DFT results

PBEsol run on lonsdaleite Ge finished: lattice constant a = 3.998 Å, lattice constant c = 6.584 Å, density = 5.292 g/cm³, mean distance to the nearest neighbour = 2.452 Å [experiment: Ge (P63/mmc): a = 3.986, c = 6.577 Å (nanostructure, synchrotron X-ray diffraction); Ge (α, Fd-3m): density = 5.32 g/cm³]
r²SCAN run on beta-PbO2 (P42/mnm) finished: lattice constant a = 4.994 Å, lattice constant c = 3.412 Å, density = 9.335 g/cm³, mean distance to the nearest neighbour = 2.170 Å, shortest distance from Pb to its first shell of neighbours = 2.170 Å, longest distance from Pb to its first shell of neighbours = 2.183 Å [experiment: a = 4.946, c = 3.379 Å (rutile), density = 9.4 g/cm³ (plattnerite (tetragonal))]
PBEsol run on rhombohedral KNbO3 (R3m) finished: lattice constant a = 5.656 Å, lattice constant c = 6.945 Å, density = 4.659 g/cm³, mean distance to the nearest neighbour = 2.073 Å, shortest distance from Nb to its first shell of neighbours = 1.902 Å, longest distance from Nb to its first shell of neighbours = 2.110 Å [experiment: KNbO3 (orthorhombic, Amm2): density = 4.621 g/cm³ (single crystal)]
PBEsol run on AlN, uniaxial strain ε = +1% along [11-20] finished: lattice constant a = 3.116 Å, lattice constant c = 4.978 Å, density = 3.232 g/cm³, mean distance to the nearest neighbour = 1.894 Å, shortest distance from N to its first shell of neighbours = 1.894 Å, longest distance from N to its first shell of neighbours = 1.906 Å [experiment: unstrained AlN (2H, P63mc): density = 3.26 g/cm³; unstrained AlN (P63mc): a = 3.111, c = 4.978 Å]
PBEsol run on CdAs2 (I4_122), (001) in-plane biaxial strain of -0.8% finished: lattice constant a = 7.893 Å, lattice constant c = 4.705 Å, density = 5.942 g/cm³, mean distance to the nearest neighbour = 2.531 Å, shortest distance from As to its first shell of neighbours = 2.453 Å, longest distance from As to its first shell of neighbours = 2.685 Å [experiment: unstrained CdAs2 (I4122): a = 7.954, c = 4.678 Å; unstrained CdAs2 (tetragonal, I4122): density = 5.88 g/cm³]
PBEsol run on CaGaSiH (P3m1), +3% biaxial strain in the (0001) plane finished: lattice constant a = 4.175 Å, lattice constant c = 4.523 Å, density = 3.378 g/cm³, shortest distance from Ca to its first shell of neighbours = 2.425 Å, longest distance from Ca to its first shell of neighbours = 2.425 Å [experiment: unstrained CaGaSiH (P3m1): a = 4.091, c = 4.763 Å (diffraction)]
PBEsol run on Ti (P6/mmm) finished: lattice constant a = 4.514 Å, lattice constant c = 2.800 Å, density = 4.825 g/cm³, mean distance to the nearest neighbour = 2.671 Å [experiment: a = 4.614, c = 2.832 Å (omega, polycrystal, metastable phase retained after 11 GPa shock, high purity, neutron diffraction); Ti (hex, P63/mmc): density = 4.51 g/cm³]
PBEsol run on Pd, at 2 GPa finished: lattice constant a = 3.863 Å, density = 12.26 g/cm³, mean distance to the nearest neighbour = 2.731 Å, shortest distance from Pd to its first shell of neighbours = 2.731 Å, longest distance from Pd to its first shell of neighbours = 2.731 Å, change in volume = -0.949 % [experiment: Pd (cubic, Fm-3m) at ambient pressure: density = 12 g/cm³ (293 K); Pd (fcc, Fm-3m) at ambient pressure: a = 3.882 Å (293 K)]
PBEsol run on rock-salt ScN (Fm-3m), at 1.5 GPa finished: lattice constant a = 4.462 Å, density = 4.408 g/cm³, mean distance to the nearest neighbour = 2.231 Å, shortest distance from Sc to its first shell of neighbours = 2.231 Å, longest distance from Sc to its first shell of neighbours = 2.231 Å, change in volume = -0.687 % [experiment: ScN (NaCl type, Fm-3m) at ambient pressure: a = 4.505 Å; ScN (cubic, Fm-3m) at ambient pressure: density = 4.21 g/cm³ (theoretical (fully dense) density)]
PBEsol run on rock-salt CaSe finished: lattice constant a = 5.862 Å, density = 3.925 g/cm³, mean distance to the nearest neighbour = 2.931 Å, shortest distance from Ca to its first shell of neighbours = 2.931 Å, longest distance from Ca to its first shell of neighbours = 2.931 Å [experiment: a = 5.91 Å (host lattice for dilute Eu2+ doping), density = 3.82 g/cm³]
PBEsol run on GaBP2 (P-4m2) finished: lattice constant a = 3.472 Å, lattice constant c = 5.135 Å, density = 3.821 g/cm³, mean distance to the nearest neighbour = 2.103 Å, shortest distance from B to its first shell of neighbours = 2.041 Å, longest distance from B to its first shell of neighbours = 2.041 Å
PBEsol run on BeSO4 (I-4), (001) in-plane biaxial strain of +1% finished: lattice constant a = 4.573 Å, lattice constant c = 6.893 Å, density = 2.421 g/cm³, mean distance to the nearest neighbour = 1.505 Å, shortest distance from Be to its first shell of neighbours = 1.624 Å, longest distance from Be to its first shell of neighbours = 1.624 Å [experiment: unstrained BeSO4 (I-4): density = 2.44 g/cm³ (298 K); unstrained BeSO4 (tetragonal, I-4): a = 4.493, c = 6.894 Å]
PBEsol run on MgZnO2 (R-3m) finished: lattice constant a = 3.006 Å, lattice constant c = 14.62 Å, density = 5.300 g/cm³, mean distance to the nearest neighbour = 2.111 Å, shortest distance from O to its first shell of neighbours = 2.102 Å, longest distance from O to its first shell of neighbours = 2.139 Å
PBEsol run on tetragonal MgF2, at 9 GPa finished: lattice constant a = 4.502 Å, lattice constant c = 2.992 Å, density = 3.413 g/cm³, mean distance to the nearest neighbour = 1.924 Å, shortest distance from Mg to its first shell of neighbours = 1.924 Å, longest distance from Mg to its first shell of neighbours = 1.955 Å [experiment: MgF2 (P42/mnm) at ambient pressure: density = 3.13 g/cm³ (given as specific gravity); MgF2 (tetragonal, P42/mnm) at ambient pressure: a = 4.623, c = 3.052 Å (298 K)]
PBEsol run on rock-salt PbTe (Fm-3m) finished: lattice constant a = 6.442 Å, density = 8.318 g/cm³, mean distance to the nearest neighbour = 3.221 Å, mean distance from Pb to its 6 nearest neighbours = 3.221 Å [experiment: a = 6.46 Å (cubic, 298 K), density = 8.2 g/cm³ (rock salt, 300 K)]
PBEsol run on gamma-AlTi (P4/mmm) finished: lattice constant a = 2.794 Å, lattice constant c = 4.041 Å, density = 3.939 g/cm³, mean distance to the nearest neighbour = 2.794 Å [experiment: AlTi (L1_0, P4/mmm): density = 3.89 g/cm³; AlTi (tetragonal P4/mmm): a = 2.831, c = 4.067 Å (phase in multiphase Ta-doped Ti-Al alloy, XRD Rietveld refinement)]
PBEsol run on B1 HfN, at 3 GPa finished: lattice constant a = 4.475 Å, density = 14.26 g/cm³, mean distance to the nearest neighbour = 2.238 Å, shortest distance from N to its first shell of neighbours = 2.238 Å, longest distance from N to its first shell of neighbours = 2.238 Å, change in volume = -1.000 % [experiment: HfN (Fm-3m) at ambient pressure: density = 14.1 g/cm³; HfN (fcc, Fm-3m) at ambient pressure: a = 4.52 Å]
PBE+D3(BJ) run on 2H-SnS2 (P-3m1), (0001) in-plane biaxial strain of +1% finished: lattice constant a = 3.704 Å, lattice constant c = 5.725 Å, density = 4.462 g/cm³, mean distance to the nearest neighbour = 2.592 Å, shortest distance from S to its first shell of neighbours = 2.592 Å, longest distance from S to its first shell of neighbours = 2.592 Å [experiment: unstrained SnS2 (hexagonal, P-3m1): a = 3.648, c = 5.899 Å, density = 4.5 g/cm³]
PBEsol run on B2NP (P3m1), uniaxial strain ε = +1.6% along [1-100] finished: lattice constant a = 2.908 Å, lattice constant c = 4.847 Å, density = 3.145 g/cm³, mean distance to the nearest neighbour = 1.688 Å, shortest distance from P to its first shell of neighbours = 1.849 Å, longest distance from P to its first shell of neighbours = 1.972 Å
r²SCAN run on Zn2CaSb2 (P-3m1), at 6 GPa finished: lattice constant a = 4.323 Å, lattice constant c = 7.167 Å, density = 5.933 g/cm³, mean distance to the nearest neighbour = 2.719 Å, shortest distance from Ca to its first shell of neighbours = 3.086 Å, longest distance from Ca to its first shell of neighbours = 3.086 Å [experiment: Zn2CaSb2 (trigonal CaAl2Si2 type, P-3m1) at ambient pressure: a = 4.434, c = 7.449 Å (173 K, single crystal x-ray diffraction)]
PBEsol run on Ag2SrSi2 (I4/mmm) finished: lattice constant a = 4.340 Å, lattice constant c = 10.38 Å, density = 6.107 g/cm³, mean distance to the nearest neighbour = 2.630 Å [experiment: a = 4.383, c = 10.464 Å (X-ray powder diffraction), density = 5.94 g/cm³ (ThCr2Si2 type, X-ray density, X-ray diffraction)]
PBEsol run on Ta3W3Al2 (R32) finished: lattice constant a = 7.148 Å, lattice constant c = 8.717 Å, density = 14.83 g/cm³, mean distance to the nearest neighbour = 2.595 Å
PBEsol run on bcc K, at 2 GPa finished: lattice constant a = 4.709 Å, density = 1.244 g/cm³, mean distance to the nearest neighbour = 4.078 Å, shortest distance from K to its first shell of neighbours = 4.078 Å, longest distance from K to its first shell of neighbours = 4.078 Å, change in volume = -26.15 % [experiment: K (cI2, Im-3m) at ambient pressure: a = 5.321 Å (298 K); K (cubic, Im-3m) at ambient pressure: density = 862 kg/m³ (298 K)]
PBEsol run on B1 CsCl finished: lattice constant a = 6.899 Å, density = 3.405 g/cm³, mean distance to the nearest neighbour = 3.450 Å, mean distance from Cs to its 6 nearest neighbours = 3.450 Å [experiment: a = 7.11 Å (β (B1, rock-salt), high-temperature phase, above 730 K), density = 3.23 g/cm³ (halite type, high-temperature phase)]